DFT results

Ga2Al3B3N8 (#6) by PET-OMAD-S (machine-learned potential) → Debye temperature (elastic) 914.3 K
FeCo3 (#221) by GGA-PBEsol → heat of formation 0.03 eV per atom
AgTiGe (P-62m) by PET-OMat-S (machine-learned potential) → compression modulus 110 GPa
W2Mo2Se6TeS, atomically thin sheet by DFT-LDA (remark: doubtful: it includes the strain energy of another functional's geometry) → mixing energy relative to isostructural WMoSe3Te and WMoSe3S sheets -4.659 meV per atom
Fe3Co (#65), (010)-oriented surface, film thickness 6.0 Å by GGA-PBE → E_surf 2.39 J/m^2
HgZnSSe (#160), (11-20)-oriented surface, film thickness 8.1 Å by GGA-PBEsol → mean NN distance 2.365 angstrom, vertical distance between the film's topmost and bottommost nuclei 6.667 angstrom, minimum distance between any two atoms 2.257 angstrom
MgTiCu2 (P4/mmm) by PW91 (remark: doubtful: it includes the strain energy of another functional's geometry) → heat of formation -0.08 eV per atom
Li8SiGeO8 (#38) by GGA-PBE → G_Hill 52.64 GPa, VRH Young's modulus 131.5 GPa, maximum zone-centre phonon frequency ω_max of the modelled cell 876.5 cm^-1, ΔH_mix relative to Li4GeO4 (Cmcm) and Li4SiO4 (Cmcm) 1.629 meV per atom, ν (Hill average) 0.249, longitudinal wave velocity of the polycrystalline aggregate 7.568 km/s
In2NAs (#156), (11-20)-oriented surface, film thickness 3.9 Å by GGA-PBEsol → mean NN distance 2.183 angstrom, vertical distance between the film's topmost and bottommost nuclei 3.195 angstrom, minimum distance between any two atoms 2.049 angstrom
HfNb2TiC4 (C2/m) by GGA-PBEsol → volume 11.1 Å³ per atom
HgAs2O6 (#162) by GGA-PBE → volume 12.1 Å³ per atom [measured: volume 11.28 Å³/atom (293 K, diffraction)]
NiAsO3 (#160) by GGA-PBEsol → calculated energy gap 0.00 eV
GST225 (Ge2Sb2Te5) (#2) by GGA-PBEsol → volume 29.6 Å³ per atom
Hf3S5Se (#8), atomically thin sheet, 1-layer by vdW-DF-cx (remark: doubtful) → average electron effective mass 0.40 m_0
Ti2WSi6 (#21) by GGA-PBEsol → near-Fermi-level density of states (DOS, window half-width ≈ 0.4 eV) 0.306 states/eV per atom
BaSeS3 (P21/m), (100) surface, 16.3 Å film by GGA-PBEsol → mean NN distance 2.398 angstrom, vertical distance between the film's topmost and bottommost nuclei 14.67 angstrom, minimum distance between any two atoms 2.174 angstrom
Mg2CdZnS2O2 (#6), point defect N(O) (next to 2 Mg), with 25% nitrogen by SCAN → cell spin magnetic moment 1 μB, largest single-site spin moment (m_max) 0.543 μB
cobalt metal (Co), (001)-oriented slab, t ≈ 14 Å, outermost Co atoms replaced with Ni by LDA (VWN) → near-Fermi-level density of states (DOS, window half-width ≈ 0.2 eV) 1.255 states/eV per atom, spin polarization P close to the Fermi level -72.26 %, largest single-site spin moment (m_max) 1.645 μB
VNbSe5 (#10) by PET-MAD-S 1.6 (machine-learned potential) → heat of formation -0.43 eV per atom
CoNi2Si6 (P-3m1), neutral Co-on-Si antisite (next to 4 Ni), 36-atom cell by GGA-PBE → mean outward displacement of first-shell atoms from the defect site 0.105 angstrom, maximum host-atom displacement 0.156 angstrom
Al2TeSe, atomically thin sheet by HSE03 (remark: doubtful) → ionisation energy 5.91 eV
gallium monoselenide (GaSe) (#187), atomically thin sheet, 3L by HSE06@PBE → ionisation energy 5.67 eV [measured: GaSe (P-6m2): ionisation energy 5.4 eV (ultraviolet photoemission in ultrahigh vacuum)]
LiSbSe2 (#11) by HSE06@PBE (remark: doubtful: the step to a band edge, which was taken from another method's bands, may not hold here) → calculated energy gap 0.41 eV
Pb4Zr2HfTiO12 (Amm2) by GGA-PBE → volume 14.4 Å³ per atom